DFT results

When SrAg₂Si₂ in I4/mmm, no. 139 is calculated with DFT (PBEsol), the computed energy gap is 0.00 eV.

When TiVN₂ in R3̄m, no. 166 (ε = +2.4% along [112̄0], all other strain components zero) is calculated with WC, the average DOS within approximately ±0.2 eV of the Fermi level is 0.567 states/eV per atom and the mean Fermi speed is 4.467 10⁵ m/s.

When Ni₃Fe in I4/mmm, no. 139 is calculated with optB86b-vdW, the mean Fermi speed is 2.360 10⁵ m/s, the spin polarization near the Fermi level is -67.13 % and the largest on-site spin moment is 2.751 μB. Experimentally, Ni3Fe (Pm-3m) has an ordered moment of 3 μB (for Fe, ordered alloy, approximate value, neutron scattering).

When MoMnNi₆ in P6̄m2, no. 187 is calculated with MACE-MPA-0 (machine-learned potential) (remark: without LO-TO splitting), the highest optical phonon frequency at Γ is 261 cm⁻¹.

We ran PBEsol+D3(BJ) on CsLiTeSe in P3m1 (remark: doubtful: the gap is so narrow that the bands may be crossed or inverted) and found that its computed energy gap is 0.07 eV.

We ran DFT (r2SCAN) on Ta₂TiVO₈ in Cmmm, no. 65 and found that its average volume per atom is 11.2 Å³/atom.

We ran DFT (PBEsol) on Lu₂Mn₂O₃Se₂ in I4/mmm, no. 139 (remark: not the ground state) and found that its lowest zone-center optical phonon frequency (negative if imaginary) is 44.91 cm⁻¹.

When Fe₄PtMn₄ in I4/mmm, no. 139 is calculated with DFT (r2SCAN), the average DOS within approximately ±0.2 eV of the Fermi level is 0.525 states/eV per atom, the spin polarization near the Fermi level is -43.19 % and the largest on-site spin moment is 3.769 μB.

We ran hybrid DFT (HSE06) on Cd₃GeS₃Te in Amm2, no. 38 and found that its d_max from Te to its first coordination shell is 2.868 Å.

We ran DFT (r2SCAN) on YOs₂Ge₂ in I4/mmm, no. 139 and found that its single-crystal elastic constant C33 is 248.9 GPa, its single-crystal elastic constant C44 is 68.94 GPa, its Poisson's ratio ν_H in the Hill approximation is 0.307, its aggregate compressional wave velocity V_P is 4.736 km/s, its polycrystalline shear wave velocity is 2.499 km/s and its Debye temperature Θ_D from the average sound velocity is 318.8 K.

We ran SCAN on Hf₃Ta₂AlC₂ in P3m1, no. 156 and found that its average DOS within approximately ±0.2 eV of the Fermi level is 0.562 states/eV per atom.

When YTaN₂O in P4mm, no. 99 is calculated with DFT (PBEsol) (remark: doubtful: it relaxed to a cell whose proportions differ from the given one's by over 8%), the computed direct band gap is 1.214 eV. In the lab, YTaN2O (alloy, Pnma) shows a band gap of 2.1 eV (diffuse reflectance).

We ran DFT (r2SCAN) on CdTl₄P₄Se in R3m, no. 160 (+1.2% [11̄00] uniaxial strain) and found that its a is 4.316 Å, its lattice constant c is 52.58 Å, its ρ is 6.710 g/cm³, its mean NN distance is 2.604 Å, its shortest Cd–neighbor distance in the first coordination shell is 2.531 Å and its d_max from Cd to its first coordination shell is 2.688 Å.

When PtNi₃Cu₃Al in R3m, no. 160 is calculated with DFT (PBEsol), the average volume per atom is 11.7 Å³/atom.

We ran MACE-MPA-0 (machine-learned potential) on BaFe₄O₇ in P6₃/m, no. 176 (ε = +2.25% along [11̄00], all other strain components zero) (remark: not the ground state) and found that its strain energy is 3.957 meV atom⁻¹ and its tension-positive uniaxial stress is 3.983 GPa.

When Cd₂Zn₂Se₃Te in C2, no. 5 (+0.5% (001) biaxial strain) is calculated with DFT (r2SCAN), the hole conductivity effective mass (directional harmonic mean) is 0.243 m_0, the strain energy is 0.235 meV atom⁻¹ and the mean in-plane stress σ_∥ (positive = tensile) is 0.368 GPa.